Simulation summary

Compound	Space group	System	observed	Functional	Remark	Result
PbGaAlTe4	P4/nbm	-	-	MACE-MPA-0 (machine-learned potential)	-	modulus of rigidity (Hill average) 11.22 GPa; Young's modulus (Voigt–Reuss–Hill average) 29.41 GPa; elastic stiffness c11 31.64 GPa; elastic stiffness c12 23.83 GPa; elastic stiffness c13 15.36 GPa; elastic stiffness c33 64.43 GPa
Mg3ZnSe4	R-3m	at 2.5 GPa	-	GGA-PBEsol	without LO-TO splitting	highest Γ-point phonon frequency 339 cm-1
Sr2AgCu	R3m	-	-	HSE	doubtful: it includes the strain energy of another functional's geometry	E_form -0.14 eV per atom
K2SnCl2I4	C2/m	-	-	r²SCAN	-	avg. NN distance at the Sn site (2 neighbors) 2.489 Å
TiNi2P2	P-3m1	-	-	HSE	-	theoretical bandgap energy 0.00 eV
InSnBr3	C2/m	-	-	r2SCAN+SOC	-	volume per atom 36.2 Å3/atom
ScPt2Zn	I4/mmm	-	-	r²SCAN	-	length of lattice vector a 4.103 Å; c-axis lattice parameter 7.426 Å; ρ 13.29 g/cm^3; mean NN distance 2.767 Å
CrMn2Ga	Fm-3m	biaxial ε_∥ = +2.4%, (001) plane	-	GGA-PBEsol	doubtful	volume per atom 11.6 Å3/atom
SrLaAgSeTe2	Cmcm	-	-	HSE	without LO-TO splitting	highest Γ-point phonon frequency 151 cm-1
SiC	P-4m2	-	SiC (24-layer polytype, R3m): volume 10.37 Å³/atom (diffraction)	r²SCAN	-	volume per atom 10.6 Å3/atom
IrCo2Al3	Cmmm	-	-	HSE	-	volume per atom 12.0 Å3/atom
NdInOSe2	P4/nmm	-	-	r²SCAN	-	E_form -1.99 eV per atom
Ba2SrSO6	Fm-3m	at 1.5 GPa	-	GGA-PBEsol	without LO-TO splitting	highest Γ-point phonon frequency 754 cm-1
Si2Ge3C	Imm2	-	-	HSE	-	volume per atom 17.8 Å3/atom
CoMn8	I4/mmm	-	-	HISS	not the ground state; doubtful	average DOS within approximately ±0.2 eV of the Fermi level 0.567 states/eV per atom
ordered Mg0.4Cd0.2Zn0.4Se	R3m	biaxial ε_∥ = +0.5%, (0001) plane	-	PBEsol+D3(BJ)	-	volume per atom 24.9 Å3/atom